{"compound": "strontium selenite", "space_group": "P2₁/m, monoclinic", "method": "HSE06", "calculated bandgap energy [eV]": 5.20}
{"compound": "6H-BaFeO₃", "space_group": "P6₃/mmc, hexagonal", "system": "Ca atom occupying a Ba lattice site (Ca(Ba)) (site 2 of 2), on 1 of 6 sublattice sites", "method": "r2SCAN", "average DOS within approximately ±0.4 eV of the Fermi level [states/eV per atom]": 0.228, "degree of spin polarisation around E_F [%]": -92.43, "total magnetic moment per cell [μB]": 20, "maximum spin magnetic moment on a single atom [μB]": 3.748}
{"compound": "Ag2Cu3Al8", "space_group": "Cmmm", "system": "neutral Ag-on-Cu antisite (14-fold site), 26-atom cell", "method": "r2SCAN", "average DOS within approximately ±0.4 eV of the Fermi level [states/eV per atom]": 0.237}
{"compound": "POF", "space_group": "P2₁, monoclinic", "system": "neutral F monovacancy (V(F)), 36-atom supercell, referenced to the pure elements", "method": "SevenNet-l3i5 (machine-learned potential)", "remark": "doubtful: it includes the strain energy of another functional's geometry", "defect formation enthalpy ΔH_f [eV]": 4.24}
{"compound": "TaIr", "space_group": "Pmma, orthorhombic", "system": "Cu atom occupying a Ta lattice site (Cu(Ta)) (site 2 of 2), on 1 of 12 sublattice sites", "method": "HSE06", "remark": "doubtful: this method may have relaxed the cell to another structure than the given one", "average DOS within approximately ±0.4 eV of the Fermi level [states/eV per atom]": 0.412}
{"compound": "ordered Sn₀.₆Ge₀.₄SSe", "space_group": "Cm, monoclinic", "method": "r2SCAN+D3(BJ)", "E_form [eV/atom]": -0.39}
{"compound": "Au7AgIn2Sb2", "space_group": "C2/m", "system": "P substituting for Sb, 1 in 4", "method": "r2SCAN", "average DOS within approximately ±0.4 eV of the Fermi level [states/eV per atom]": 0.379}
{"compound": "Ti₂Si", "space_group": "P31m, trigonal", "system": "neutral interstitial H (Hᵢ), 27-atom simulation cell, Si-rich chemical potentials", "method": "r2SCAN-L", "remark": "doubtful: it includes the strain energy of another functional's geometry", "defect formation enthalpy ΔH_f [eV]": -0.46}
{"compound": "YInAl₆N₈", "space_group": "Pm, monoclinic", "system": "neutral Al monovacancy (V(Al)) (site 2 of 6), 32-atom supercell, referenced to the pure elements", "method": "optB86b-vdW", "remark": "doubtful: it includes the strain energy of another functional's geometry", "defect formation enthalpy ΔH_f [eV]": 8.50}
{"compound": "YHBrI", "system": "neutral H monovacancy (V(H)) in a sheet, 36-atom supercell", "method": "r2SCAN", "remark": "doubtful", "valence band maximum below the vacuum level [eV]": 4.23}
{"compound": "ordered GaP₀.₁₂₅As₀.₇₅Sb₀.₁₂₅", "space_group": "Pm, monoclinic", "system": "Se atom occupying an As lattice site (Se(As)) (site 6 of 6), on 1 of 12 sublattice sites", "method": "HSE06", "calculated E_LUMO − E_HOMO [eV]": 0.000}
{"compound": "ordered Ga₀.₄Al₀.₆N", "space_group": "Imm2, orthorhombic", "system": "Sn atom occupying an Al lattice site (Sn(Al)) (site 2 of 2), on 1 of 15 sublattice sites", "method": "r2SCAN+rVV10", "substitutional energy [eV]": 5.64}
{"compound": "Heusler TiCo₂Si", "method": "r2SCAN", "average DOS within approximately ±0.4 eV of the Fermi level [states/eV per atom]": 0.218, "degree of spin polarisation around E_F [%]": 99.21, "maximum spin magnetic moment on a single atom [μB]": 1.132}
{"compound": "YPt₃P", "space_group": "Pm, monoclinic", "system": "neutral Pt monovacancy (V(Pt)) (9-fold site), 30-atom supercell, referenced to the pure elements", "method": "HSE06", "remark": "doubtful: it includes the strain energy of another functional's geometry", "defect formation enthalpy ΔH_f [eV]": 2.07}
{"compound": "ZrNi5Si", "space_group": "P4/mmm", "system": "neutral Si interstitial, 28-atom cell, from the pure elements", "method": "PBEsol", "defect formation enthalpy ΔH_f [eV]": -0.75}
{"compound": "Pb₃Zr₂TiO₉", "space_group": "Amm2, orthorhombic", "system": "neutral Pb monovacancy (V(Pb)) (site 2 of 2), 30-atom supercell, referenced to the pure elements", "method": "PET-MAD-S 1.6+D3(BJ) (machine-learned potential)", "defect formation enthalpy ΔH_f [eV]": 4.87}
{"compound": "Mg₂MnCl₆", "space_group": "C2/m, monoclinic", "system": "sheet, 2 ML", "method": "r2SCAN", "electron band mass [m_e]": 1.57}
{"compound": "MgZn3S4", "space_group": "Cm", "system": "(010) surface, 3.8 Å film", "method": "HSE06", "calculated bandgap energy [eV]": 4.31, "expt.": "Zn0.75Mg0.25S (alloy, P63mc): band gap = 3.95 eV (film, 300 K, optical transmission)"}
{"compound": "W₂SnS₅Te", "space_group": "Cm, monoclinic", "method": "r2SCAN+rVV10", "avg. interlayer spacing [angstrom]": 6.325}
{"compound": "Rh₂AgGa₂", "space_group": "P4/mbm, tetragonal", "system": "(100) face, t_film = 7.1 Å", "method": "PBEsol", "surface formation energy [J/m^2]": 1.88}
{"compound": "HfPd₅Cu₂", "space_group": "I4/mmm, tetragonal", "method": "N12", "average DOS within approximately ±0.2 eV of the Fermi level [states/eV per atom]": 0.259}
{"compound": "Rb₅Co₂O₄", "space_group": "P-1, triclinic", "system": "Ir atom occupying a Co lattice site (Ir(Co)) (3-fold site), on 1 of 8 sublattice sites", "method": "GAM", "remark": "doubtful", "calculated largest spacing between adjacent energy levels near the Fermi level [eV]": 0.292}
{"compound": "Mn3SnGe2", "space_group": "P6/mmm", "system": "Al substituting for Sn, 1 in 6", "method": "r2SCAN", "average DOS within approximately ±0.4 eV of the Fermi level [states/eV per atom]": 0.447, "degree of spin polarisation around E_F [%]": -28.34, "total magnetic moment per cell [μB]": 40.23, "maximum spin magnetic moment on a single atom [μB]": 2.688}
{"compound": "La₃ZnIn₂", "space_group": "P-3m1, trigonal", "system": "(11-20) face, t_film = 8.1 Å", "method": "r2SCAN+SOC", "average DOS within approximately ±0.2 eV of the Fermi level [states/eV per atom]": 1.018}